DFT results

Crystal, Symmetry, System, Method, Remark, Result, expt.
V4ZnGeC2, P-6m2, "(11-20) surface, 4.4 Å film", r²SCAN, -, mean density of states in a window of roughly ±0.2 eV centred on EF 0.490 states/eV per atom, -
Sr2Ru3O8, #12, "(110) face, 5.4 Å thick film", HSE, -, computed bandgap energy 1.7 eV, -
MnGeTe3, #148, "atomically thin sheet, number of layers: 1", r2SCAN+rVV10, -, formation enthalpy -0.2 eV atom⁻¹, -
Ba2ZnO2Cl2, #12, "neutral V_O defect, periodic cell with 28 atoms", r²SCAN, -, average outward relaxation of the first-neighbor shell around the defect -0.214 angstrom; largest host-atom relaxation distance 0.214 angstrom, -
YbBO3, #167, "Si_B defect, 1-in-8 replacement", GGA-PBEsol, 4f levels left out; 4f moments left out, net spin magnetic moment per cell 1 Bohr magnetons; largest single-site spin moment (m_max) 0.251 Bohr magnetons, -
LiFePO4, Cmcm, "neutral P-on-Li antisite, 28-atom cell", GGA-PBEsol, -, net spin magnetic moment per cell 16 Bohr magnetons; largest single-site spin moment (m_max) 3.464 Bohr magnetons, -
KHTe, #1, "I_Te defect (6-fold site), 1-in-12 replacement", GGA-PBEsol, doubtful: a label or description may not fit the structure that was computed, average distance from the impurity site to its closest neighbour 3.220 angstrom, -
LaY3Sb3Bi, #71, -, GGA-PBEsol, "doubtful: the average over energy may be far from the value at the Fermi level itself, and can even change the other way", mean density of states in a window of roughly ±0.4 eV centred on EF 0.182 states/eV per atom, -
Ca2RuRh3Si4, #115, "Ir_Rh defect (site 2 of 3), 1-in-12 replacement", HSE, -, energy of substitution 0.2 eV, -
RhIn2, #225, "(111) face, 10.9 Å thick film", PET-MAD-S 1.6 (machine-learned potential), -, surface energy σ 0.8 J/m², -
C40 CrSi2, #180, "Zn_Si defect, 1-in-18 replacement", LDA (VWN), -, net spin magnetic moment per cell 0.000 Bohr magnetons; largest single-site spin moment (m_max) 0.000 Bohr magnetons, -
CdI2-type TiTe2, -, "atomically thin sheet, number of layers: 1", GGA-PBEsol, -, work function Φ 4.9 eV, "TiTe2 (1T-CdI2 type, P-3m1): work function 5.5 eV ((001) face, very-low-energy electron diffraction)"